InAlO3 (No. 161), (0001)-plane biaxial strain: +2%, cell clamped out of plane by HSE06@PBE → calculated Eg^dir 3.773 eV
Ga2AlB3N6 (No. 156) by PBE+D3(BJ) → lattice constant a 2.636 Å, lattice constant c 19.89 Å, ρ 3.924 g/cm³, mean nearest-neighbour distance 1.766 Å
Sr2HfRuO6 (No. 87), +1% equibiaxial strain in (100) by RPBE → cell volume per atom 13.7 Å³ per atom
KHP2O6 (R32) by DFT-PBEsol → ρ 4.114 g/cm³, mean nearest-neighbour distance 1.796 Å, lattice constant a 4.763 Å, lattice constant c 12.21 Å, average distance from the K site to its 3 nearest neighbors 2.235 Å
R8 Ge by AM05 → cell volume per atom 21.1 Å³ per atom; vs lab value: Ge (Fd-3m): volume 22.63 Å³/atom (298 K, diffraction)
BeB12C2 (R-3m) by DFT-PBEsol → formation enthalpy -0.03 eV atom⁻¹
moncheite (PtTe2) by r²SCAN+rVV10 (remark: without LO-TO splitting) → highest Γ-point phonon frequency 169 cm⁻¹
LiScN2I2 (P21/c) by optB86b-vdW → calculated electronic band gap 0.00 eV
rhombohedral Sb2Se3 (R-3m) by DFT (LDA) → min. optical phonon freq. at Γ (imag. as negative) 57.50 cm⁻¹
ordered W0.25Mo0.75Se0.5Te1.5 (No. 44) by PBE0 → calculated electronic band gap 1.70 eV
Mg3SiSe (No. 156) by MACE-MPA-0 (machine-learned potential) → cell volume per atom 22.6 Å³ per atom
TiTaN2 (No. 123) by PET-OMAD-S (machine-learned potential) → cell volume per atom 9.9 Å³ per atom
L12 Pt3Ag (No. 221) by PW91 → calculated electronic band gap 0.00 eV
Ba2Ti2Co2As4O (I4/mmm), -1.2% biaxial strain in the (001) plane by DFT-PBE → strain perpendicular to the (001) plane 1.290 %
CaMgCl4 (No. 123) by DFT-PBEsol (remark: doubtful) → directionally averaged hole effective mass (harmonic mean) 0.920 m_0
NaCa2Ta3O10 (No. 123) by MACE-MPA-0 (machine-learned potential) → min. optical phonon freq. at Γ (imag. as negative) -113.4 cm⁻¹
GaAlNP (No. 156), -0.8% equibiaxial strain in (0001) by SevenNet-l3i5 (machine-learned potential) → cell volume per atom 15.3 Å³ per atom
Fe7Ni (C2/m), -1% biaxial strain in the (001) plane by DFT-PBE → total magnetic moment per atom 2.02 μ_B/atom
YP (No. 225) by DFT-PBE → cell volume per atom 22.7 Å³ per atom; vs lab value: volume 22.69 Å³/atom (diffraction)
ordered GaP0.5Sb0.5 (No. 156), in the Ga2AsSb lattice by DFT-HSE06 → calculated electronic band gap 0.00 eV
H2MnFeO4 (No. 26), P = 2 GPa by DFT-PBEsol → total magnetic moment per atom 0.15 μ_B/atom
ordered InP0.5As0.5 (No. 216) by optB88-vdW → E − E(R3m ordering) -0.002 meV atom⁻¹
ScAlIn2O6 (R3) by DFT-PBEsol → electron effective mass 0.32 m_0
ZrTiN2O (No. 8) by DFT-PBE → electron effective mass 1.18 m_0